Computed values

When AsBInN [R3m, #160] is calculated with PET-OMat-S (machine-learned potential), the atomic volume is 15.2 A^3/atom.

When LiRbS [P4/nmm, #129] is calculated with DFT-r2SCAN, the atomic volume is 23.5 A^3/atom. In experiments on it, the volume is 23.67 Å³/atom (diffraction).

We ran MACE-MPA-0 (machine-learned potential) on GePdPtSi [Pmc21, #26] (1:1 superlattice) and found that its atomic volume is 15.8 A^3/atom.

We ran PET-OMat-S (machine-learned potential) on ordered Cd0.5Mg0.5Te [I-42d, #122] and found that its atomic volume is 35.4 A^3/atom.

We ran vdW-DF-cx on Cd3S2Se2Te2Zn3 [Pm, #6] (1:1 superlattice) and found that its atomic volume is 26.6 A^3/atom.

We ran rSCAN on FLaTe [P63mc, #186] and found that its atomic volume is 28.1 A^3/atom.

When In2AlGaN4 [I-4] (1 + 1 superlattice) is calculated with DFT-PBE, the atomic volume is 13.4 A^3/atom.

When C2Ge2NbSiSn2 [P3m1, #156] (1:1 superlattice) is calculated with DFT-PBEsol, the atomic volume is 18.7 A^3/atom.

We ran optB88-vdW on PbSSnTe [R3m, #160] and found that its atomic volume is 31.4 A^3/atom.

We ran PET-OMat-S (machine-learned potential) on ordered In0.5Ga0.25Al0.25As [Cm, #8] and found that its atomic volume is 26.6 A^3/atom.

We ran MACE-MPA-0 (machine-learned potential) on Ag2Mo4NiPt [Pmm2, #25] (2:2 superlattice) and found that its atomic volume is 15.4 A^3/atom.

We ran rev-vdW-DF2 on ordered HfSSe0.5Te0.5 [Cm, #8] and found that its atomic volume is 24.9 A^3/atom.

We ran PET-OMat-S (machine-learned potential) on ordered GaAl0.5In0.5NAs [P3m1, #156] (1:1 superlattice) and found that its atomic volume is 18.3 A^3/atom.

When BiCuPdSn [P3m1, #156] is calculated with DFT-PBEsol, the atomic volume is 20.3 A^3/atom.

When ordered AlAs0.5P0.5 [P3m1, #156] (3:3 superlattice) is calculated with DFT-PBEsol, the atomic volume is 21.7 A^3/atom.

We ran DFT-PBEsol on Ca3La3Pb2 [R-3m, #166] (2:2 superlattice) and found that its atomic volume is 31.1 A^3/atom.